Crystal & Symmetry & System & Theory & Result & experiment \\
\hline
WZr$_{3}$N$_{6}$ & Cmc2$_{1}$, No. 36 & - & r2SCAN & length of lattice vector a 8.597 Å; unit cell dimension b 10.94 Å; lattice parameter c 5.326 Å; mass density 7.182 g/cm^3; avg. NN distance r$_{NN}$ 1.987 Å & - \\
Al$_{7}$PAs$_{2}$Sb$_{4}$ & R3m, No. 160 & - & HSE06 & length of lattice vector a 4.191 Å; lattice parameter c 72.07 Å; mass density 3.894 g/cm^3; avg. NN distance r$_{NN}$ 2.522 Å; distance from aluminum to the closest atom in its first coordination shell 2.373 Å; longest Al bond length in the first coordination shell 2.664 Å & - \\
perfluoromethane phase II & - & at p = 0.5 GPa & HSE06+D3 & length of lattice vector a 8.366 Å; unit cell dimension b 4.197 Å; lattice parameter c 8.154 Å; mass density 2.336 g/cm^3; avg. NN distance r$_{NN}$ 1.325 Å; distance from carbon to the closest atom in its first coordination shell 1.325 Å & CF4 (C2/c): a = 8.435, b = 4.32, c = 8.48 Å (diffraction, on the paper's own axes) \\
CuNa$_{2}$SbS$_{4}$ & Amm2, No. 38 & biaxially strained by +1.5% in the (001) plane & r2SCAN & length of lattice vector a 4.318 Å; unit cell dimension b 7.894 Å; lattice parameter c 11.87 Å; mass density 2.950 g/cm^3; avg. NN distance r$_{NN}$ 2.446 Å; distance from copper to the closest atom in its first coordination shell 2.302 Å & - \\
Ga$_{3}$B$_{5}$N$_{6}$Sb$_{2}$ & Pm, No. 6 & at p = 7.5 GPa & PBEsol & length of lattice vector a 4.971 Å; unit cell dimension b 5.259 Å; lattice parameter c 6.934 Å; mass density 5.412 g/cm^3; avg. NN distance r$_{NN}$ 1.614 Å; distance from boron to the closest atom in its first coordination shell 1.383 Å & - \\
ordered Sc$_{0.6}$Ga$_{0.4}$N & I$\bar{4}$m2, No. 119 & biaxially strained by -2.4% in the (001) plane & r2SCAN & length of lattice vector a 3.260 Å; lattice parameter c 24.42 Å; mass density 4.406 g/cm^3; avg. NN distance r$_{NN}$ 2.026 Å; distance from nitrogen to the closest atom in its first coordination shell 1.968 Å; longest N bond length in the first coordination shell 2.087 Å & - \\
C$_{18}$H$_{10}$Cl$_{2}$N$_{2}$O$_{4}$ & P2$_{1}$/c, No. 14 & at p = 2 GPa & r2SCAN+D3(BJ) & length of lattice vector a 11.99 Å; unit cell dimension b 3.480 Å; mass density 1.975 g/cm^3; avg. NN distance r$_{NN}$ 1.200 Å; change in cell volume -9.322 % & - \\
Ag$_{6}$SeO$_{6}$ & R$\bar{3}$, No. 148 & - & r2SCAN & length of lattice vector a 9.758 Å; lattice parameter c 6.480 Å; mass density 7.666 g/cm^3; avg. NN distance r$_{NN}$ 1.994 Å; distance from oxygen to the closest atom in its first coordination shell 1.839 Å; longest O bond length in the first coordination shell 1.839 Å & - \\
Ga$_{2}$Pt$_{4}$CdMg & Cmmm, No. 65 & - & r2SCAN & length of lattice vector a 5.768 Å; unit cell dimension b 7.391 Å; lattice parameter c 5.793 Å; mass density 14.21 g/cm^3; avg. NN distance r$_{NN}$ 2.747 Å & - \\
NiAs-type PtSn & P63/mmc & - & PBEsol & length of lattice vector a 4.124 Å; lattice parameter c 5.440 Å; mass density 13.01 g/cm^3; avg. NN distance r$_{NN}$ 2.731 Å; shortest distance between platinum and a neighbouring atom 2.720 Å & a = 4.1, c = 5.43 Å (NiAs type, composition may deviate from nominal), density = 13.18 g/cm³ (niggliite, nickeline group) \\
InAl$_{5}$Zr$_{12}$N$_{6}$ & P$\bar{6}$2m, No. 189 & - & r2SCAN & length of lattice vector a 5.627 Å; lattice parameter c 14.51 Å; mass density 5.961 g/cm^3; avg. NN distance r$_{NN}$ 2.447 Å & - \\
Sn$_{6}$CuAu$_{3}$Ni$_{2}$ & P$\bar{3}$1m, No. 162 & P$\bar{3}$1m chemical order, 67% hetero-pairs & r2SCAN & length of lattice vector a 7.194 Å; lattice parameter c 5.319 Å; mass density 10.34 g/cm^3; avg. NN distance r$_{NN}$ 2.644 Å & - \\
PdCoPt$_{6}$Fe$_{8}$ & P$\bar{1}$, No. 2 & at p = 15 GPa & r2SCAN & length of lattice vector a 4.420 Å; unit cell dimension b 6.969 Å; lattice parameter c 7.003 Å; mass density 14.44 g/cm^3; avg. NN distance r$_{NN}$ 2.479 Å; distance from platinum to the closest atom in its first coordination shell 2.476 Å & - \\
Hg$_{5}$Cu$_{4}$Mn & P4/mmm, No. 123 & biaxially strained by +2.4% in the (001) plane & r2SCAN & length of lattice vector a 3.215 Å; lattice parameter c 16.27 Å; mass density 12.95 g/cm^3; avg. NN distance r$_{NN}$ 2.783 Å; distance from mercury to the closest atom in its first coordination shell 2.765 Å; longest Hg bond length in the first coordination shell 3.567 Å & - \\
A15 PtCr$_{3}$ & - & at p = 5 GPa & r2SCAN & length of lattice vector a 4.603 Å; mass density 11.95 g/cm^3; avg. NN distance r$_{NN}$ 2.369 Å; distance from chromium to the closest atom in its first coordination shell 2.302 Å; longest Cr bond length in the first coordination shell 2.819 Å; change in cell volume -1.685 % & PtCr3 (A15, Pm-3n) at ambient pressure: a = 4.706 Å \\
V$_{4}$Mn$_{5}$Ti$_{3}$Zr$_{4}$ & I4mm, No. 107 & - & PBEsol & length of lattice vector a 6.120 Å; lattice parameter c 12.51 Å; mass density 6.995 g/cm^3; avg. NN distance r$_{NN}$ 2.549 Å & - \\
SnCdAg$_{2}$TeS$_{2}$Se & Cm, No. 8 & - & HSE06 & length of lattice vector a 8.636 Å; unit cell dimension b 8.306 Å; lattice parameter c 7.519 Å; mass density 5.369 g/cm^3; avg. NN distance r$_{NN}$ 2.539 Å; conventional unit-cell parameter β 124.6 ° & - \\
B-ditantalum pentoxide & - & under uniaxial strain of +0.75% in the [100] direction & HSE06 & length of lattice vector a 12.92 Å; unit cell dimension b 4.864 Å; lattice parameter c 5.528 Å; mass density 8.697 g/cm^3; avg. NN distance r$_{NN}$ 1.893 Å; distance from tantalum to the closest atom in its first coordination shell 1.837 Å & Ta2O5 (C2/c): a = 12.785, b = 4.854, c = 5.528 Å (X-ray powder diffraction, on the paper's own axes); unstrained Ta2O5 (rhombic): density = 8.2 g/cm³ \\
Pb$_{3}$MgTeS$_{2}$Se & P1, No. 1 & - & HSE06 & length of lattice vector a 7.474 Å; unit cell dimension b 8.472 Å; lattice parameter c 8.586 Å; mass density 6.857 g/cm^3; avg. NN distance r$_{NN}$ 2.752 Å; distance from tellurium to the closest atom in its first coordination shell 2.887 Å & - \\
Ga$_{4}$Ni$_{5}$Mn & P4/mmm, No. 123 & at p = 20 GPa & r2SCAN & length of lattice vector a 2.815 Å; lattice parameter c 13.80 Å; mass density 9.521 g/cm^3; avg. NN distance r$_{NN}$ 2.416 Å; distance from nickel to the closest atom in its first coordination shell 2.404 Å; longest Ni bond length in the first coordination shell 2.818 Å & - \\
Cu2MnSiSe4 & I-42m & - & PBEsol & length of lattice vector a 5.579 Å; lattice parameter c 10.79 Å; mass density 5.202 g/cm^3; avg. NN distance r$_{NN}$ 2.351 Å & - \\
Ga$_{3}$InPNAs$_{2}$ & Pmm2, No. 25 & - & r2SCAN & length of lattice vector a 3.844 Å; unit cell dimension b 3.846 Å; lattice parameter c 10.84 Å; mass density 5.377 g/cm^3; avg. NN distance r$_{NN}$ 2.308 Å & - \\
GaAlRu$_{4}$La$_{4}$ & C2, No. 5 & biaxially strained by +2.4% in the (100) plane & r2SCAN & length of lattice vector a 9.994 Å; unit cell dimension b 6.073 Å; lattice parameter c 8.071 Å; mass density 7.739 g/cm^3; avg. NN distance r$_{NN}$ 2.573 Å; distance from ruthenium to the closest atom in its first coordination shell 2.547 Å & - \\
Al$_{2}$Ga$_{6}$Se$_{5}$S$_{3}$ & P3m1, No. 156 & at p = 2 GPa & HSE06+D3 & length of lattice vector a 3.648 Å; lattice parameter c 31.03 Å; mass density 4.474 g/cm^3; avg. NN distance r$_{NN}$ 2.387 Å; distance from aluminum to the closest atom in its first coordination shell 2.319 Å; longest Al bond length in the first coordination shell 2.484 Å & - \\